Simulation summary

BiAgO2 (R-3m) / DFT-PBE (remark: doubtful: it includes the strain energy of another functional's geometry) / formation energy from the elements -0.70 eV/atom
β-tin monosulfide / r²SCAN+rVV10 / formation energy from the elements -0.54 eV/atom; vs experiment: SnS (Pnma): formation enthalpy -100 kJ/mol (298 K)
Ni2PtMn3Sb3 (P3m1) / DFT (LDA) (remark: doubtful: it includes the strain energy of another functional's geometry) / formation energy from the elements 0.03 eV/atom
BaSrZr2O6 (P4/mmm) / RPBE (remark: doubtful: it includes the strain energy of another functional's geometry) / formation energy from the elements -3.07 eV/atom
GaRu2Gd2 (Cmce) / PBE+U / formation energy from the elements -0.39 eV/atom
SnIn2NiO6 (P-6m2) / vdW-DF2 (remark: doubtful: it includes the strain energy of another functional's geometry) / formation energy from the elements -1.36 eV/atom
WHfO4 (Pc) / DFT-r2SCAN / formation energy from the elements -2.78 eV/atom
GeSiO4 (I-4) / SevenNet-0 (machine-learned potential) / formation energy from the elements -2.24 eV/atom
NiTaGeSi (Pm) / DFT-PBE / formation energy from the elements -0.24 eV/atom
Ta2Mo2SeTe7 (P3m1) / SevenNet-l3i5 (machine-learned potential) (remark: doubtful: it includes the strain energy of another functional's geometry) / formation energy from the elements -0.37 eV/atom
InSc7N8 (Cmmm) / PET-OMAD-S (machine-learned potential) / formation energy from the elements -1.80 eV/atom
Ge2Bi2Te5 (Cm) / DFT (LDA) (remark: doubtful: it includes the strain energy of another functional's geometry) / formation energy from the elements -0.07 eV/atom; vs experiment: Ge2Bi2Te5 (P-3m1): formation enthalpy -210 kJ/mol (powder, 298 K, EMF of concentration cells)
HZO (Pc) / DFT-PBE (remark: doubtful: it includes the strain energy of another functional's geometry) / formation energy from the elements -3.45 eV/atom
Zn3Mg2O5 (Cm) / SevenNet-0 (machine-learned potential) / formation energy from the elements -1.94 eV/atom
Al3GaZn6O12 (Cm) / AM05 (remark: doubtful: it includes the strain energy of another functional's geometry) / formation energy from the elements -2.06 eV/atom
NiPdPtFe (P2/m) / DFT-PBE / formation energy from the elements -0.12 eV/atom
strontium gallium tantalate (P4/mcc) / SevenNet-l3i5 (machine-learned potential) / formation energy from the elements -2.74 eV/atom
AsSbSeTe2 (P21/m) / PBE+D3(BJ) / formation energy from the elements -0.12 eV/atom
half-Heusler niobium iron antimonide / r²SCAN+rVV10 / formation energy from the elements -0.27 eV/atom
InCu (R-3m) / PET-OMAD-S (machine-learned potential) / formation energy from the elements 0.15 eV/atom
Cd4MgS4Se (R3m) / DFT-PBEsol / formation energy from the elements -0.76 eV/atom
GeNb3C3Sn (Pmm2) / DFT (LDA) (remark: doubtful: it includes the strain energy of another functional's geometry) / formation energy from the elements 0.49 eV/atom
Cd2Ca (P6/mmm) / optB88-vdW / formation energy from the elements -0.36 eV/atom
AlZn (P-6m2) / DFT-r2SCAN (remark: doubtful: it includes the strain energy of another functional's geometry) / formation energy from the elements 0.08 eV/atom